We ran AM05 on the (11$\bar{2}$0) facet of rhombohedral InGaZnO$_{4}$ (space group R3m) (6.6 Å film) and found that its conduction band minimum below the vacuum level is 4.5 eV.
We ran r²SCAN on a neutral P interstitial in WP (space group P-6m2) (36-atom cell) and found that its D(E) averaged from about 0.4 eV below to about 0.4 eV above E$_{F}$ is 0.381 states/eV per atom.
When a neutral arsenic-on-zirconium antisite in TiP-type ZrAs (space group P6$_{3}$/mmc) (32-atom cell) is calculated with PBE, the D(E) averaged from about 0.4 eV below to about 0.4 eV above E$_{F}$ is 0.376 states/eV per atom.
When the (110) facet of periclase (MgO) (16.5 Å film) is calculated with HSE03, the theoretical band gap is 3.2 eV. In experiments on bulk MgO (NaCl type, Fm-3m), the band gap is 8.0 eV.
We ran HSE06@PBE on the (010) facet of monoclinic In$_{3}$GaP$_{2}$As$_{2}$ (space group Cm) (4.2 Å film) and found that its conduction band minimum below the vacuum level is 3.4 eV.
We ran AM05 on orthorhombic NbB$_{2}$ (space group Cmmm) and found that its D(E) averaged from about 0.4 eV below to about 0.4 eV above E$_{F}$ is 0.323 states/eV per atom.
When hexagonal Ta$_{3}$WN$_{4}$ (space group P$\bar{6}$m2) is calculated with PBE, the D(E) averaged from about 0.4 eV below to about 0.4 eV above E$_{F}$ is 0.255 states/eV per atom, the G$_{Hill}$ is 206.4 GPa, the polycrystalline Young's modulus (Hill) is 516.5 GPa, the C11 is 623.2 GPa, the C12 is 176.5 GPa and the C13 is 199.1 GPa.
When Ta3Al3C5 (space group Cm) is calculated with PBE (remark: doubtful: it includes the strain energy of another functional's geometry), the heat of formation is -0.1 eV per atom.
When CsRbGeF6 (space group F-43m) is calculated with PBE, the G$_{Hill}$ is 6.13 GPa, the polycrystalline Young's modulus (Hill) is 16.19 GPa, the maximum phonon frequency at Γ (simulation cell) is 552.2 cm^-1, the ΔH$_{mix}$ relative to Rb$_{2}$GeF$_{6}$ (Fm$\bar{3}$m) and Cs$_{2}$GeF$_{6}$ (Fm$\bar{3}$m) is 4.817 meV per atom, the Poisson's ratio ν$_{H}$ in the Hill approximation is 0.321 and the polycrystalline longitudinal sound velocity is 2.502 km s⁻¹.
When a neutral vacancy on the selenium sublattice in rocksalt BaSe (space group Fm$\bar{3}$m) (32-atom cell) is calculated with PBEsol (remark: doubtful: the moment doesn't fit the electron count, so bands are partly filled on this k-mesh), the theoretical largest E$_{g}$ near the Fermi energy is 1.462 eV and the theoretical occupied-unoccupied gap is 0.000 eV. Measurements on undoped BaSe (NaCl type, Fm-3m) find a band gap of 3.42 eV (single crystal, 2 K, indirect, X conduction band to Γ valence band).
We ran PBE on arsenic on the germanium site (next to 3 Ge and 1 Si) in triclinic Si$_{6}$Ge$_{5}$Sn (space group P1) (1 in 10) and found that its lattice parameter a is 4.010 Å, its b-axis length is 7.011 Å, its c is 10.59 Å, its average distance from the dopant site to its 4 nearest neighbors is 2.532 Å and its per-atom volume change ΔV/V$_{0}$ is 0.599 %.
When a 2D sheet of Bi$_{2}$Sb$_{2}$SeS$_{3}$Te$_{2}$ is calculated with WC, the ionization potential is 5.9 eV.
When the (010) facet of orthorhombic Ta$_{2}$O$_{5}$ (space group Cmmm) (13.1 Å film) is calculated with r²SCAN, the theoretical lowest direct band-gap energy E$_{dir}$ is 2.432 eV. In the lab, bulk Ta2O5 (Amm2) shows a band gap of 4.0 eV (powder, diffuse reflectance).
When the (110) surface of zinc-blende SnC (space group F-43m) (5.3 Å film, hydrogen-capped) is calculated with PBEsol, the surface energy γ relative to the bulk crystal and gas-phase H$_{2}$ is -0.222 J/m².
When the (110) facet of B2 MnPd (13.0 Å film) is calculated with PBEsol (remark: not the ground state), the D(E) averaged from about 0.2 eV below to about 0.2 eV above E$_{F}$ is 0.503 states/eV per atom and the spin polarisation in the vicinity of the Fermi level is -36.12 %.
When the (100) facet of monoclinic Hf$_{3}$Zr$_{2}$TiN$_{6}$ (space group C2/m) (14.2 Å film) is calculated with PBE, the vacuum work function is 3.1 eV.
We ran rev-vdW-DF2 on a sheet of Ta2SSe3 (space group Pm) (1 layer) and found that its D(E) averaged from about 0.2 eV below to about 0.2 eV above E$_{F}$ is 0.718 states/eV per atom.
When the (001) facet of NaCl-type MgSe (5.4 Å film) is calculated with SCAN, the conduction band minimum below the vacuum level is 2.8 eV.
When Mo3IrO8 (space group R-3) is calculated with HSE03, the largest single-site spin moment (m$_{max}$) is 1.101 μB.
We ran MACE-MPA-0 (machine-learned potential) on cubic BaSrPbHfO$_{6}$ (space group F$\bar{4}$3m) and found that its heat of formation is -2.7 eV per atom.
When the (111) surface of TaAg3 (space group Pm-3m) (7.2 Å film) is calculated with PBE, the specific surface energy is 1.0 J/m².
When rhombohedral Ga$_{2}$NP (space group R3m) is calculated with PBEsol, the lattice parameter a is 3.510 Å, the c is 17.49 Å, the crystal density is 4.924 g/cm3, the average nearest-neighbour interatomic distance is 2.065 Å and the smallest interatomic separation is 1.954 Å.
When a neutral aluminum-on-selenium antisite in a sheet of Al$_{2}$SeS (36-atom cell, from the pure elements) is calculated with PBEsol, the formation enthalpy is 3.9 eV.
We ran PBE on ferroelectric LiTaO$_{3}$ (space group R3c) and found that its theoretical largest E$_{g}$ near the Fermi energy is 3.870 eV and its theoretical occupied-unoccupied gap is 3.870 eV. In the lab, it shows a band gap of 4.5 eV (UV absorption edge).